First-principles data

Task: estimate the PET-OMAD-S (machine-learned potential) result for ordered Mg<sub>0.6</sub>Cd<sub>0.4</sub>O (I4/mmm).
Answer: lattice thermal conductivity (κ<sub>xx</sub> + κ<sub>yy</sub> + κ<sub>zz</sub>)/3 at 300 K 5.259 W/(m·K), phonon thermal conductivity κ<sub>ph</sub> in the plane normal to c at 300 K 6.622 W/(m·K) and orientation-averaged phonon thermal conductivity at 300 K for isotopically pure material 5.327 W/(m·K)

Q: What does PET-MAD-S 1.6 (machine-learned potential) give for ZnSnP<sub>2</sub> (P-4m2) (+1.6% biaxial strain parallel to (001))?
A: The lattice thermal conductivity (κ<sub>xx</sub> + κ<sub>yy</sub> + κ<sub>zz</sub>)/3 at 300 K is 39.80 W/(m·K), the phonon thermal conductivity κ<sub>ph</sub> in the plane normal to c at 300 K is 42.19 W/(m·K), the lattice thermal conductivity parallel to c (300 K) is 35.00 W/(m·K) and the orientation-averaged phonon thermal conductivity at 300 K for isotopically pure material is 47.15 W/(m·K).
In experiments on unstrained ZnSnP2 (I-42d), the thermal conductivity is 4.2 W/(m K) (polycrystal, 300 K, flash thermal diffusivity).